DFT results

| crystal | symmetry | system | experimental value | theory | remark | highest optical phonon frequency at Γ [cm-1] |
|---|---|---|---|---|---|---|
| Ti3GaC2 MAX phase | - | - | - | PET-OMAD-S (machine-learned potential) | without LO-TO splitting | 665 |
| AlPTe2Se2 | P1 | - | - | MACE-MPA-0 (machine-learned potential) | without LO-TO splitting | 368 |
| InGaNSb | P3m1 | - | - | PBEsol | without LO-TO splitting | 533 |
| Mn3Co5 | Pmm2 | - | - | MACE-MPA-0 (machine-learned potential) | without LO-TO splitting | 217 |
| WMoO6 | P4/mmm | - | - | PBEsol | without LO-TO splitting | 937 |
| FePd2Ga | P4/mmm | - | - | LDA | without LO-TO splitting | 240 |
| ZrNbMnFe | F-43m | - | - | SG4 | without LO-TO splitting | 242 |
| CO2 | P4_2/mnm | at 6 GPa | CO2 (alpha-CO2 (cubic), Pa-3): highest zone-centre phonon = 2344 cm⁻¹ (film, 65 K, infrared transmission spectroscopy) | r²SCAN+D3(BJ) | without LO-TO splitting | 2385 |
| Sr2AuCd3 | Imm2 | - | - | MACE-MPA-0 (machine-learned potential) | without LO-TO splitting | 119 |
| RuIr8 | I4/mmm | - | - | GFN1-xTB (tight binding) | without LO-TO splitting | 136 |
| PbHg2S3 | P3m1 | - | - | MACE-MPA-0 (machine-learned potential) | without LO-TO splitting | 243 |
| Ba2Ag2TiSe4S | Cm | - | - | PET-OMAD-S (machine-learned potential) | without LO-TO splitting | 243 |
| YNi4SnAl2 | R-3m | - | - | PBEsol | without LO-TO splitting | 357 |
| Ti2SiCrC4 | P3m1 | - | - | HSE06 | without LO-TO splitting | 776 |
| V7Sn | I4/mmm | - | - | MACE-MPA-0 (machine-learned potential) | without LO-TO splitting | 257 |
| Ti4Si2SnPb | P2/m | - | - | HSE06 | without LO-TO splitting | 444 |